DFT results

1. NaLiSr6Ir2O12 in R32: LDA net spin moment 0.12 μ_B/atom
2. EuRh2As2 in I4/mmm: LDA net spin moment 1.39 μ_B/atom
3. Ni2Cu5 in R-3m, (11-20) surface, 5.1 Å film: PBE net spin moment 0.12 μ_B/atom
4. CrSBr in Pmmn, sheet, 1 layer: HSE03 net spin moment 1.00 μ_B/atom
5. MnZn in Pm-3m, (110) surface, 12.7 Å film: WC (remark: not the ground state) net spin moment 1.56 μ_B/atom
6. ZnO, (110) film, about 9 Å thick, with iron in place of the outermost zinc: HSEsol net spin moment 0.67 μ_B/atom
7. fcc Ni: LDA net spin moment 0.64 μ_B/atom [observed: saturation moment per atom = 0.6 μB (bulk value)]
8. Mn3Al in Fm-3m: PBE (remark: not the ground state; doubtful: the run may have ended in a false, metastable or unconverged electronic or spin state) net spin moment 0.75 μ_B/atom
9. rhombohedral CoAg in R-3m, (10-10) facet, slab thickness = 3.9 Å: PBEsol net spin moment 0.94 μ_B/atom
10. tetragonal Co3Ag in I4/mmm, (100) facet, slab thickness = 7.4 Å: PBE net spin moment 1.29 μ_B/atom
11. monoclinic SnNbVS6 in Cm, sheet, layer count 2: HSE06 net spin moment 0.22 μ_B/atom
12. monoclinic TiVS4 in P2/m, sheet, layer count 2: LDA (VWN) net spin moment 0.00 μ_B/atom
13. rhombohedral MnTiI6 in R3: LDA net spin moment 0.62 μ_B/atom
14. monoclinic NiCr2Te4 in C2/m, (001) facet, slab thickness = 17.9 Å: WC net spin moment 0.86 μ_B/atom
15. orthorhombic VNbO4 in Imm2, (100) facet, slab thickness = 8.0 Å: r²SCAN+rVV10 net spin moment 0.33 μ_B/atom
16. L10 NiFe in P4/mmm: RPBE net spin moment 1.61 μ_B/atom [observed: Fe0.5Ni0.5 (alloy, Fm-3m): saturation moment per atom = 1.69 μB (experimental value quoted from Swartzendruber et al.)]
17. WVSe4, sheet: PBEsol net spin moment 0.10 μ_B/atom
18. monoclinic TiVSi4 in P2/c, (001) facet, slab thickness = 6.1 Å: revPBE net spin moment 0.15 μ_B/atom
19. monoclinic FeMoSi2 in P2_1, (001) facet, slab thickness = 9.4 Å: r2SCAN net spin moment 0.62 μ_B/atom
20. orthorhombic Fe3Co2Ni in Cmmm: PBE net spin moment 2.05 μ_B/atom
21. RhCo in P-6m2, (11-20) surface, 6.5 Å film: PBEsol net spin moment 1.31 μ_B/atom
22. rutile-type MnF2, (001) facet, slab thickness = 6.6 Å: PBEsol+U (remark: not the ground state) net spin moment 1.67 μ_B/atom
23. VO2, (100) film, about 9 Å thick, with selenium in place of the outermost oxygen: PBEsol net spin moment 0.35 μ_B/atom
24. orthorhombic CrCTe in Pmn2_1, (100) facet, slab thickness = 6.8 Å: PBE net spin moment 0.67 μ_B/atom
25. FeNi4 in C2/m, (100) surface, 10.8 Å film: PBE net spin moment 1.06 μ_B/atom
26. tetragonal Fe2AsCl in P4mm, sheet, layer count 2: rev-vdW-DF2 net spin moment 1.17 μ_B/atom
27. monoclinic LiFeI4 in C2/m: rev-vdW-DF2 net spin moment 0.72 μ_B/atom
28. orthorhombic WFeCo2P2 in Pmn2_1, (100) facet, slab thickness = 7.2 Å: PBEsol net spin moment 0.28 μ_B/atom
29. cubic EuS in Fm-3m, (001) facet, slab thickness = 11.4 Å: PBEsol net spin moment 3.47 μ_B/atom
30. tetragonal CoCuAl2 in P4/mmm: PBEsol net spin moment 0.08 μ_B/atom
31. monoclinic CoNiBr4 in P2/m, sheet, layer count 2: RPBE net spin moment 0.83 μ_B/atom
32. NbN, (10-10) film, about 8 Å thick, with molybdenum in place of the outermost niobium: PBE net spin moment 0.20 μ_B/atom